Calculated properties

MoW3S2Se6, sheet, +3% biaxial strain in its plane; HSE06@PBE; computed energy gap: 1.6 eV
L10 FeNi in P4/mmm, -1% biaxial strain in the (001) plane; r2SCAN; computed energy gap: 0.0 eV
TlAg2PS4 in I-42m; LAK; computed energy gap: 2.1 eV
CuAu-ordered GaP0.5As0.5, lattice parameters set to Al2PAs values; GW (G0W0 from PBE); computed energy gap: 1.5 eV [experiment: unstrained GaP0.5As0.5 (alloy, F-43m): band gap 2.05 eV]
rhombohedral ordered Ga0.5Al0.5As0.5Sb0.5 in R3m, #160; GW (G0W0 from PBE); computed energy gap: 1.1 eV
HfZrO4 in R-3m, at 3 GPa; AM05; computed energy gap: 3.4 eV
rhombohedral ordered ScGa0.5Al0.5O3 in R3, #146; LDA; computed energy gap: 4.4 eV
Ba3Pb3V4S16 in C2/m; PBEsol; computed energy gap: 0.9 eV
tetragonal ordered Ba0.5Sr0.5TiO3 in P4/mmm, #123; PBE+U; computed energy gap: 2.2 eV [experiment: Ba0.5Sr0.5TiO3 (alloy, Pm-3m): optical gap 3.96 eV (film)]
Ga3AlN4 in Amm2, at 1.5 GPa; PBE; computed energy gap: 2.3 eV [experiment: Ga3AlN4 (alloy, P63mc): band gap 3.95 eV (film, 106 nm, 300 K, spectroscopic ellipsometry)]
Sc2V2GeSi in P4mm, +1% uniaxial strain along [100]; PBEsol; computed energy gap: 0.0 eV
tetragonal GeBi2S2Te2 in I-4m2, #119, at 2 GPa; HSE06 (remark: doubtful: the step to a band edge, which was taken from another method's bands, may not hold here); computed energy gap: 0.0 eV
tetragonal W2Ni in I4/mmm, #139, lattice parameters set to W2Mo values; PBE; computed energy gap: 0.0 eV
orthorhombic CaSn in Cmcm, #63, lattice parameters set to CaAg values; r2SCAN; computed energy gap: 0.0 eV
hexagonal ordered Na0.5Li0.5BaAs in P-62m, #189, (10-10)-plane biaxial strain: +1.5%; HSE06@PBE; computed energy gap: 1.4 eV
CsCdCl3 in R-3m, on the lattice of CsMnCl3; B3LYP; computed energy gap: 4.9 eV [experiment: unstrained CsCdCl3 (P63/mmc): optical gap 4.75 eV (optical absorption)]